elpasolite K2NaScF6 in Fm-3m was studied in r2SCAN+rVV10, where its volume equals 14.7 Å³/atom. Experimentally, it has a volume of 15.20 Å³/atom (diffraction). Within hybrid DFT (HSE06), trigonal Sc$_{6}$Ca$_{2}$SrO$_{12}$ in P-3 is found to have a volume of 12.1 Å³/atom. ZnAl2Se4 in Fd-3m was studied in r2SCAN+rVV10, where its volume equals 21.0 Å³/atom. When ZnAl2Se4 (I-4) is measured, the volume is 23.58 Å³/atom (diffraction). Within r2SCAN+rVV10, monoclinic Sb$_{2}$As$_{2}$Se$_{5}$I$_{2}$ in C2 is found to have a volume of 30.0 Å³/atom. Within DFT (r2SCAN), CdInGa3 in I4mm is found to have a volume of 21.4 Å³/atom. tetragonal Sn$_{4}$AlLi$_{2}$ in P4/mbm was studied in DFT (r2SCAN), where its volume equals 22.1 Å³/atom. Within r2SCAN+rVV10, Ca2InSbTe4 in Cmmm is found to have a volume of 31.9 Å³/atom. Within rev-vdW-DF2, h-BN in P63/mmc is found to have a volume of 8.9 Å³/atom. When it is measured, the volume is 9.04 Å³/atom (diffraction). Within DFT (r2SCAN), Sn4SbSe3 in Pm-3m is found to have a volume of 27.6 Å³/atom. monoclinic In$_{2}$CaO$_{4}$ in Cm was studied in hybrid DFT (HSE06), where its volume equals 13.8 Å³/atom. tetragonal AgTlNa$_{2}$Br$_{4}$ in P4/mmm was studied in DFT (r2SCAN), where its volume equals 29.2 Å³/atom. tetragonal MgCs$_{3}$Br$_{5}$ in I4/mcm was studied in DFT (r2SCAN), where its volume equals 40.4 Å³/atom. Within DFT (r2SCAN), LiSn in Pmma is found to have a volume of 20.6 Å³/atom. Measurements on LiSn (P2/m) find a volume of 20.53 Å³/atom (diffraction). rhombohedral NbZnN$_{2}$ in R3m was studied in DFT (r2SCAN), where its volume equals 11.2 Å³/atom. Within DFT (r2SCAN), tetragonal Pt$_{2}$Pd$_{4}$TiHf in I4/mmm is found to have a volume of 15.4 Å³/atom. Sc3CSb in Pm-3m was studied in DFT (r2SCAN), where its volume equals 18.4 Å³/atom. monoclinic WCaN$_{3}$ in C2/m was studied in DFT (r2SCAN), where its volume equals 14.5 Å³/atom. Within DFT (r2SCAN), orthorhombic GaYGeO$_{5}$ in Pbam is found to have a volume of 11.0 Å³/atom. monoclinic ZnSrSi$_{2}$O$_{6}$ in C2/c was studied in DFT (r2SCAN), where its volume equals 11.7 Å³/atom. Ba2AlSi3 in P3m1 was studied in DFT (r2SCAN), where its volume equals 26.6 Å³/atom. Within DFT (r2SCAN), AcSn4 in Cmmm is found to have a volume of 29.4 Å³/atom. Within DFT (r2SCAN), cubic InMg$_{2}$Li in F-43m is found to have a volume of 20.7 Å³/atom. rhombohedral PbLi$_{8}$O$_{6}$ in R-3 was studied in DFT (r2SCAN), where its volume equals 9.2 Å³/atom. Measurements on it find a volume of 9.24 Å³/atom (diffraction). Within r2SCAN+rVV10, KSn2I5 in I4/mcm is found to have a volume of 37.7 Å³/atom.